Bi4SeS5 in P2_1/m was studied in vdW-DF-cx, where its volume per atom equals 25 Å³ per atom.
Within LDA, MgZnO2 in P-4m2 (at 15 GPa) is found to have a volume per atom of 10 Å³ per atom.
PbZnTe2 in P-6m2 was studied in PBE+D3(BJ), where its volume per atom equals 36 Å³ per atom.
α-tungsten monoboride (-1.5% uniaxial strain along [001]) was studied in PBEsol, where its mean density of states in a window of roughly ±0.2 eV centred on E_F equals 0.298 states/eV per atom, its strain energy per atom equals 3.701 meV/atom and its uniaxial normal stress (compression negative) equals -7.769 GPa.
Within AM05, molybdenum (Mo) in Fm-3m is found to have a volume per atom of 15 Å³ per atom. Experimentally, Mo (Im-3m) has a volume of 15.57 Å³/atom (diffraction).
Within rigid-ion Morse (force field), B1 strontium monoxide (+2% uniaxial strain along [001]) is found to have a volume per atom of 17 Å³ per atom. In experiments on unstrained SrO (Fm-3m), the volume is 17.01 Å³/atom (diffraction).
Within MACE-MPA-0 (machine-learned potential), Hf3WO8 in Pmmm is found to have a G_H of 109.2 GPa, a Hill Young's modulus E_H of 288.4 GPa, a ν_H of 0.321, a polycrystalline longitudinal sound velocity of 6.188 km/s, a v_t (polycrystal) of 3.178 km/s and an elastic-constant Debye temperature T_D of 478.7 K.
Mg3Ni3As4 in P-43m was studied in PBE (remark: doubtful), where its mean density of states in a window of roughly ±0.2 eV centred on E_F equals 0.570 states/eV per atom.
Within SCAN, ZrSiO4 in F-43m (remark: doubtful) is found to have a hole effective mass (harmonic mean over directions) of 2.152 mₑ.
Within r2SCAN, a sheet of MnI2 (on the lattice of MgI2) is found to have a highest spin moment of any atom of 4.371 μ_B.
Within MACE-MPA-0+D3(BJ) (machine-learned potential), BiTaC2 in R3m (remark: doubtful: it relaxed to a cell whose proportions differ from the given one's by over 8%; without LO-TO splitting) is found to have a highest Γ-point phonon frequency of 486 cm-1.
Within HSE06@PBE, Ge6SSe3Te2 in Pm is found to have a calculated minimum direct band gap of 0.500 eV.
Within PET-OMat-S (machine-learned potential), double perovskite strontium magnesium tungstate in I4/m (+1.6% uniaxial strain along [001], other dimensions held) is found to have a strain energy per atom of 2.191 meV/atom and a uniaxial normal stress (compression negative) of 3.328 GPa.
LaYAl2S6 in R32 was studied in SevenNet-l3i5 (machine-learned potential), where its volume per atom equals 20 Å³ per atom.
Co4NiAl5 in P4/m (-3.6% biaxial strain in the (001) plane, other dimensions held) was studied in TPSS, where its magnetic moment equals 0.1 μB/atom.
ScRe2 in P63/mmc was studied in PET-MAD-S 1.6 (machine-learned potential), where its heat of formation equals -0.4 eV per atom.